Crystal  Symmetry  System  Method  Remark  Result  expt.
zinc-blende BAs  -  at 3 GPa  r2SCAN+D4  -  average high-frequency dielectric constant 9.217; n∞ (orientational average) 3.036; birefringence Δn (ne − no) 0.000  BAs (F-43m) at ambient pressure: refractive index 3.29 (at 657 nm, Fabry-Perot interference)
K2InH5  P4/mmm, tetragonal  -  BLYP  -  average high-frequency dielectric constant 3.233; n∞ (orientational average) 1.798  -
BaO4I2  Ccce, orthorhombic  -  SOGGA  doubtful  average high-frequency dielectric constant 4.423; n∞ (orientational average) 2.103  -
CsRbIBr  Imm2, orthorhombic  -  r2SCAN+D3(BJ)  -  average high-frequency dielectric constant 2.555; n∞ (orientational average) 1.598  -
α-TeO2  P41212  -  r2SCAN+D3(BJ)-ATM  -  average high-frequency dielectric constant 5.008; n∞ (orientational average) 2.238; birefringence Δn (ne − no) 0.142  electronic permittivity 5.38 (alpha, tetragonal paratellurite, single crystal, along c, 300 K, FT-IR reflectance), refractive index 2.26 (at 633 nm), size of the birefringence 0.16 (paratellurite, single crystal, at 589 nm)
KNbO3  R-3, rhombohedral  -  PBEsol  -  average high-frequency dielectric constant 3.853; n∞ (orientational average) 1.963; birefringence Δn (ne − no) -0.353  KNbO3 (Amm2): electronic permittivity 4.5 (single crystal, at 1060 nm, square of refractive index at 1.06 um), refractive index 2.3; KNbO3 (orthorhombic, Amm2): size of the birefringence 0.1323 (single crystal, at 1064 nm)
BaPbSe2  P4/mmm, tetragonal  -  PBEsol  doubtful  average high-frequency dielectric constant 11.82; n∞ (orientational average) 3.438  -
BaCu2GeS4  P3_121, trigonal  -  PBEsol  doubtful  average high-frequency dielectric constant 8.422; n∞ (orientational average) 2.902  -
Cs2SeF2Cl4  I4/mmm, tetragonal  -  r2SCAN  -  average high-frequency dielectric constant 2.881; n∞ (orientational average) 1.697; birefringence Δn (ne − no) -0.202  -
GaSbO4  P2_1/c, monoclinic  -  PBEsol  doubtful  average high-frequency dielectric constant 4.632; n∞ (orientational average) 2.152  -
In2Al3N5  R3m  -  PBEsol  doubtful  average high-frequency dielectric constant 6.031; n∞ (orientational average) 2.456  -
SrIn2SnO6  R-3, rhombohedral  -  r2SCAN+D3(BJ)  -  average high-frequency dielectric constant 3.428; n∞ (orientational average) 1.851; birefringence Δn (ne − no) -0.215  -